DFT results

Q: What does PET-OMat-S (machine-learned potential) give for CuSbF4 (space group Cmmm) (at 12 GPa)?
A: The volume per atom is 13.3 Å³/atom.

Task: estimate the revPBE+D3(BJ) result for BaB6 (barium hexaboride) (space group No. 221) (-1.5% isotropic strain within the (111) plane).
Answer: volume per atom 10.6 Å³/atom
When unstrained BaB6 (Pm-3m) is measured, the volume is 11.11 Å³/atom (diffraction).

Task: estimate the DFT (PBE) result for Hg4SnGeSe8 (space group C2) (+3.6% uniaxial strain along [010]).
Answer: volume per atom 29.7 Å³/atom

Task: estimate the revPBE result for ordered Ga0.5Sc0.5N (space group No. 12).
Answer: volume per atom 10.9 Å³/atom

Task: estimate the DFT (PBEsol) result for PtNiGe (space group No. 6) ([001] axis strained uniaxially by -1%).
Answer: volume per atom 13.6 Å³/atom

Q: What does DFT (PBEsol) give for ordered Ta3Ge0.5Si0.5 (space group No. 200) (+2% isotropic strain within the (001) plane)?
A: The volume per atom is 17.0 Å³/atom.

Task: estimate the DFT (PBE) result for bcc niobium (under an applied pressure of 2 GPa).
Answer: volume per atom 18.0 Å³/atom
Experimentally, Nb (Im-3m) at ambient pressure has a volume of 17.98 Å³/atom (diffraction).

Task: estimate the PET-OMAD-S+D3(BJ) (machine-learned potential) result for GaAl2As3 (space group No. 156).
Answer: volume per atom 22.2 Å³/atom